When monoclinic FeNi2B3 (space group C2/m, monoclinic) is calculated with PET-OMat-S (machine-learned potential), the volume is 8.0 Å³ per atom.

When monoclinic In2GaAs2Sb (space group Cm, monoclinic) is calculated with r2SCAN meta-GGA, the volume is 28.6 Å³ per atom.

We ran r2SCAN meta-GGA on CoNiSi2 (space group P21) and found that its volume is 10.8 Å³ per atom.

We ran CHGNet 0.3.0 (machine-learned potential) on hcp Cu (space group P63/mmc) and found that its volume is 11.8 Å³ per atom. Experiment gives Cu (Fm-3m) a volume of 11.83 Å³/atom (diffraction).

When In4Se3S (space group Pm) is calculated with PET-MAD-S 1.6+D3(BJ) (machine-learned potential), the volume is 25.9 Å³ per atom.

When monoclinic WMo2C3 (space group Cm, monoclinic) is calculated with r2SCAN meta-GGA, the volume is 10.4 Å³ per atom.

We ran PET-OMat-S+D3(BJ) (machine-learned potential) on γ-Si3N4 (space group Fd-3m) and found that its volume is 8.3 Å³ per atom. As measured, Si3N4 (P63/m) has a volume of 10.42 Å³/atom (diffraction).

When zinc-blende HgSe is calculated with GGA-PBE, the volume is 31.1 Å³ per atom. In experiments on it, the volume is 28.07 Å³/atom (diffraction).

We ran GGA-PBEsol on tetragonal SiHfO4 (space group P4/nbm, tetragonal) and found that its volume is 9.5 Å³ per atom. In experiments on SiHfO4 (I41/amd), the volume is 10.73 Å³/atom (diffraction).

When orthorhombic TaTiO4 (space group Cmmm, orthorhombic) is calculated with SevenNet-l3i5 (machine-learned potential), the volume is 11.5 Å³ per atom.

When cadmoindite (CdIn2S4) is calculated with GGA-PBEsol, the volume is 22.8 Å³ per atom. In experiments on CdIn2S4 (Fd-3m), the volume is 22.48 Å³/atom (diffraction).

When monoclinic ZrSiO4 (space group P2, monoclinic) is calculated with GGA-PBE, the volume is 18.7 Å³ per atom. Experimentally, ZrSiO4 (I41/amd) has a volume of 10.95 Å³/atom (diffraction).

We ran GGA-PBE on trigonal In3Al3P3Sb2As (space group P31m, trigonal) and found that its volume is 26.9 Å³ per atom.

We ran GGA-PBEsol on Al2AsSb (space group P-4m2) and found that its volume is 26.0 Å³ per atom.

When TiW6 (space group Fmmm) is calculated with r2SCAN meta-GGA, the volume is 16.0 Å³ per atom.

We ran PET-OMat-S (machine-learned potential) on KMgSb (space group P4/nmm) and found that its volume is 32.6 Å³ per atom. Measurements on it find a volume of 31.65 Å³/atom (diffraction).

When tetragonal GeCSi6O16 (space group P-4, tetragonal) is calculated with GGA-PBEsol, the volume is 13.4 Å³ per atom.

When monoclinic IrCo2 (space group C2/c, monoclinic) is calculated with PET-OMat-S (machine-learned potential), the volume is 12.1 Å³ per atom.

We ran GGA-PBEsol on orthorhombic ordered Ta0.5Nb0.5N (space group Imm2, orthorhombic) and found that its volume is 10.6 Å³ per atom.

When tetragonal PtAu (space group P4/mmm, tetragonal) is calculated with PW91, the volume is 16.9 Å³ per atom.

When cubic ordered Sc2Mg0.5Zn0.5O4 (space group F-43m, cubic) is calculated with MACE-MPA-0 (machine-learned potential), the volume is 12.2 Å³ per atom.

When rhombohedral ordered In0.5Al1.5O3 (space group R3, rhombohedral) is calculated with MACE-MPA-0+D3(BJ) (machine-learned potential), the volume is 9.5 Å³ per atom.

We ran GGA-PBEsol on AlIn2Ga3Sb6 (space group C222) and found that its volume is 24.1 Å³ per atom.

When rhombohedral Cs4BaBr6 (space group R-3c, rhombohedral) is calculated with GGA-PBE, the volume is 47.8 Å³ per atom.

When tetragonal NaGaTe2 (space group I4/mcm, tetragonal) is calculated with GGA-PBEsol, the volume is 27.6 Å³ per atom.

We ran r²SCAN+rVV10 on tetragonal IrO2 (space group P42/mnm, tetragonal) and found that its volume is 10.5 Å³ per atom. As measured, IrO2 (P42/mnm) has a volume of 10.68 Å³/atom (diffraction).

When rhombohedral ordered Ga0.5Al0.5ScO3 (space group R3, rhombohedral) is calculated with GGA-PBEsol, the volume is 10.2 Å³ per atom.

We ran r2SCAN meta-GGA on triclinic GeSiS3O (space group P1, triclinic) and found that its volume is 21.4 Å³ per atom.

We ran GGA-PBE on cubic Cd3PbSe4 (space group Pm-3m, cubic) and found that its volume is 25.3 Å³ per atom.

We ran DFT-LDA on rhombohedral Bi2Te2Se (space group R-3m, rhombohedral) and found that its volume is 31.3 Å³ per atom.

We ran PET-OMAD-S (machine-learned potential) on trigonal MgHg2STe2 (space group P3m1, trigonal) and found that its volume is 30.8 Å³ per atom.

We ran GGA-PBEsol on TiSiO4 (space group Imm2) and found that its volume is 21.1 Å³ per atom.